DFT results

MgCu2-type Pt2Ba by r2SCAN -> atomic volume 21.2 Å³/atom
Ta2TeSe3 (R3m) by rev-vdW-DF2 -> atomic volume 23.0 Å³/atom
Cd3Te4 (R-3m) by r2SCAN+rVV10 -> atomic volume 34.6 Å³/atom
MnIn4Cr3O14 (R-3) by r2SCAN+U -> atomic volume 10.6 Å³/atom
zinc-blende CuI by r2SCAN+rVV10 -> atomic volume 26.7 Å³/atom [expt.: volume 29.08 Å³/atom (diffraction)]
Bi3Mg4Cs (P4/mmm) by HSEsol -> atomic volume 32.8 Å³/atom
VYO4 (P4/nbm), spin-paired calculation by PBE -> atomic volume 12.0 Å³/atom [expt.: VYO4 (I41/amd): volume 13.28 Å³/atom (diffraction)]
KAsSe2 (Cc) by rev-vdW-DF2 -> atomic volume 33.9 Å³/atom [expt.: KAsSe2 (P1): volume 30.79 Å³/atom (diffraction)]